BEEF-vdW gives the (001) surface plane of westerveldite (FeAs) (5.9 Å film) (remark: not the ground state; doubtful: it includes the strain energy of another functional's geometry) a γ_surf of 1.35 J m⁻².
hybrid DFT (HSE06) predicts that a (10-11)-oriented RhPt2Sn4 surface [R-3m] (7.2 Å film) has a N(E) within ~0.2 eV of EF of 0.362 states/eV per atom.
As measured, CuWO4 (P-1) has a volume of 11.02 Å³/atom (diffraction). SevenNet-l3i5 (machine-learned potential) predicts that triclinic CuWO4 (remark: not the ground state) has a volume of 11.9 A^3/atom.
DFT (r2SCAN) predicts that cobalt at the nickel position (Co_Ni) (10-fold site) in PtPd3Ni4Si8 [Pm] (1 in 8) has a unit cell dimension a of 5.368 Å, a b of 6.740 Å, a cell parameter along the c axis of 5.886 Å, a ⟨dNN⟩ (dopant site, 10-fold coordination) of 2.508 Å and a relative change in mean atomic volume of -0.301 %.
DFT (r2SCAN) predicts that a two-dimensional (2D) nanosheet of Nb2WS4Se2 has a unit cell dimension a of 5.785 Å, a b of 10.04 Å and a separation of the outermost nuclei along the surface normal of 3.254 Å.
DFT (LDA) predicts that Fe4Ir4Mn4Al3Ga [P-43m] has a net magnetization of 0.69 μB/atom.
DFT (PBEsol) gives Sc substituting for Ca in CaAl2O4 [P21/m] (1 in 4) a ΔE_sub of 1.73 eV.
DFT (PBEsol) predicts that neutral antisite iron on the nickel sublattice (Fe_Ni) (next to 5 Co, 3 Fe and 4 Ni) in Fe2Co5Ni5 [C2/m] (36-atom cell, from the pure elements) has an E_form of 0.17 eV.
DFT (PBEsol) predicts that a (11-20)-oriented HfTi2C2 surface [R-3m] (6.3 Å film) has a N(E) within ~0.2 eV of EF of 0.864 states/eV per atom.
When CaZnGe2O6 (C2/c) is measured, a = 10.166, b = 9.01, c = 5.437 Å (published diffraction cell, on the paper's own axes). DFT (r2SCAN) predicts that clinopyroxene CaZnGe2O6 has a unit cell dimension a of 10.17 Å, a b of 8.955 Å and a cell parameter along the c axis of 5.434 Å.
AM05 gives Ag8Al [I4/mmm] (remark: doubtful: it includes the strain energy of another functional's geometry) a formation energy per atom of -0.04 eV atom⁻¹.
DFT (r2SCAN) gives arsenic at the germanium position (As_Ge) (site 9 of 11) in SnGe11 [P1] (1 in 33) a ΔE_sub of 0.62 eV.
BEEF-vdW gives a neutral In interstitial in Au3In4Sb2 [P3m1] (36-atom cell) a N(E) within ~0.4 eV of EF of 0.348 states/eV per atom.
HISS+SOC gives a (010)-oriented InBi surface [Pmmn] (14.1 Å film) a theoretical E_gap of 0.00 eV.
DFT (r2SCAN) gives a (110)-oriented Nb5W4 surface [I4/mmm] (13.7 Å film) an avg. NN distance rNN of 2.745 Å, a z_max − z_min of the slab's atomic positions of 11.40 Å and a closest atom–atom distance of 2.712 Å.
DFT (r2SCAN) predicts that Ni substituting for Pt (9-fold site) in HfPtAl [P-62c] (1 in 12) has a unit cell dimension a of 7.081 Å, a cell parameter along the c axis of 7.133 Å, a ⟨dNN⟩ (dopant site, 9-fold coordination) of 2.585 Å and a relative change in mean atomic volume of -0.943 %.
EAM (force field) predicts that Fe2PdNi2 [P4/mbm] has an elastic stiffness c44 of 82.54 GPa, a polycrystalline Poisson's ratio ν (Hill average) of 0.331, a longitudinal wave speed cL in a polycrystal of 5.096 km/s, a polycrystalline transverse sound velocity of 2.563 km/s and a Debye temperature from elastic constants of 371.0 K.
DFT (r2SCAN) gives MnCo3Al2 [P4/mmm] a polycrystalline transverse sound velocity of 4.233 km/s and a Debye temperature from elastic constants of 617.5 K.
In experiments on SrCu2O3 (Cmmm), a = 3.93 Å (290 K, powder X-ray diffraction, on the paper's own axes). DFT (r2SCAN) gives SrCu2O3 [Cmmm] a unit cell dimension a of 3.929 Å, a b of 11.48 Å and a cell parameter along the c axis of 3.511 Å.
PBEsol+DMFT gives Cs2PdH4 [I4/mmm] a highest long-lived on-site d-electron moment in the paramagnetic (PM) phase of 0.000 Bohr magnetons and an instantaneous d-shell moment (maximum over sites) of 0.656 Bohr magnetons.
DFT (PBEsol) predicts that a (110)-oriented Cs3H2F surface [I4/mmm] (12.2 Å film) has a theoretical E_gap of 2.36 eV.
TM gives Na substituting for Sn in Au5Sn [R32] (1 in 4) (remark: doubtful) a ΔE_sub of 0.26 eV.
MGGAC predicts that WVO4 [Pbcn] (remark: not the ground state) has a N(E) within ~0.4 eV of EF of 0.340 states/eV per atom, a DOS spin polarization near EF of 71.27 % and a maximum spin magnetic moment on a single atom of 2.116 Bohr magnetons.
hybrid DFT (HSE06) predicts that a (110)-oriented Sc5PdGa4 surface [P4/mmm] (4.7 Å film) (remark: doubtful: it includes the strain energy of another functional's geometry) has a γ_surf of 1.29 J m⁻².